Simulation summary

ZrNi4As2 (space group P42/mnm), compare: elements; PBEsol; volume in PBEsol: 12.95 Å³ per atom; formation energy in PBEsol: -0.615 eV per atom; largest moment on an atom in PBEsol: 0.00 μB
Li2Pd2H (space group P4/mmm), compare: elements; PBEsol; volume in PBEsol: 11.31 Å³ per atom; formation energy in PBEsol: -0.405 eV per atom
chalcopyrite copper gallium telluride, compare: mixture; PBEsol; volume in PBEsol: 26.76 Å³ per atom; formation energy in PBEsol: -0.234 eV per atom [measured: formation enthalpy = -168.2 kJ/mol]
Pd7Se2 (space group P21/c), compare: mixture; PBEsol; volume in PBEsol: 15.31 Å³ per atom; formation energy in PBEsol: -0.181 eV per atom [measured: volume = 15.46 Å³/atom (diffraction)]
Y3HfIr4 (space group P4/mmm), compare: mixture; PBEsol; volume in PBEsol: 18.85 Å³ per atom; formation energy in PBEsol: -0.796 eV per atom
CaIrCu (space group Imma), compare: mixture; PBEsol; volume in PBEsol: 16.70 Å³ per atom; formation energy in PBEsol: -0.304 eV per atom; largest moment on an atom in PBEsol: 0.00 μB
NdPt3 (space group Pm-3m), compare: structure; PBEsol (remark: 4f levels left out); volume in PBEsol: 17.70 Å³ per atom; formation energy in PBEsol: -0.814 eV per atom [measured: volume = 16.72 Å³/atom (diffraction)]
hexagonal Pd2Ge, compare: elements; PBEsol; volume in PBEsol: 14.70 Å³ per atom; formation energy in PBEsol: -0.584 eV per atom
V5Ge3 (space group I4/mcm), compare: elements; PBEsol; volume in PBEsol: 13.38 Å³ per atom; formation energy in PBEsol: -0.436 eV per atom; largest moment on an atom in PBEsol: 0.00 μB [measured: formation enthalpy = -331.8 kJ/mol, or -0.4299 eV/atom (tetragonal, 298 K); V5Ge3 (P63/mcm): volume = 14.23 Å³/atom (diffraction)]
Ca3Ag5 (space group P-62m), compare: mixture; PBEsol; volume in PBEsol: 23.11 Å³ per atom; formation energy in PBEsol: -0.263 eV per atom
Sc5MgIn3 (space group P63/mcm), compare: elements; PBEsol; volume in PBEsol: 22.07 Å³ per atom; formation energy in PBEsol: -0.420 eV per atom; largest moment on an atom in PBEsol: 0.00 μB
Zr4GaN2 (space group Cmcm), compare: mixture; PBEsol; volume in PBEsol: 15.28 Å³ per atom; formation energy in PBEsol: -1.365 eV per atom